Simulation summary

With r2SCAN, we obtain for zinc-blende BP (F-43m) a volume of 11.7 Å³/atom. Measurements on BP (F-43m) find a volume of 11.77 Å³/atom (diffraction). Calculations on TiWNi2Si4 (P2/m, #10) (under an applied pressure of 8 GPa) with PBE yield a volume of 12.8 Å³/atom. Calculations on Y3AlSi6N8O6 (Cm, #8) with PBEsol yield a volume of 11.4 Å³/atom. With r2SCAN+D3(BJ), we obtain for CaB6 (Pm-3m) a volume of 10.0 Å³/atom. Measurements on it find a volume of 10.21 Å³/atom (diffraction). Calculations on NbMo2 (P-3m1) with PBE yield a volume of 16.6 Å³/atom. Calculations on ordered HfSn0.25Ge0.25Si0.5O4 (P-4m2, #115) (uniaxial [001] strain of +0.8%) with MACE-MPA-0 (machine-learned potential) yield a volume of 11.9 Å³/atom. With PET-OMAD-S (machine-learned potential), we obtain for Hf2TiIrSi4 (Pm) (-1.5% uniaxial strain along [010]) a volume of 15.4 Å³/atom. With PBE, we obtain for Pt4Co2Ge3 (Amm2, #38) a volume of 14.6 Å³/atom. Calculations on Na2Pt (P63/mmc) with PBE yield a volume of 21.7 Å³/atom. Calculations on Au3In4Sn (P4mm, #99) with PBE+D3(BJ) yield a volume of 21.9 Å³/atom. With r2SCAN+rVV10, we obtain for Mn3C (Cmcm, #63) (under an applied pressure of 6 GPa) (remark: doubtful) a volume of 8.7 Å³/atom. With PBE, we obtain for ordered SrHf0.5Ti0.5O3 (I4/m, #87) a volume of 13.1 Å³/atom. With PET-OMat-S (machine-learned potential), we obtain for Ta2O5 (Pmm2, #25) a volume of 12.8 Å³/atom. When Ta2O5 (Pmmm) is measured, the volume is 12.73 Å³/atom (diffraction). With PET-OMAD-S (machine-learned potential), we obtain for AlGaO3 (Cm) a volume of 10.0 Å³/atom. Calculations on Sr3Hf2SnO9 (P4/mmm, #123) with PET-OMat-S+D3(BJ) (machine-learned potential) yield a volume of 13.9 Å³/atom. With PBEsol, we obtain for HfGeSi2O8 (Pmmm, #47) a volume of 9.5 Å³/atom.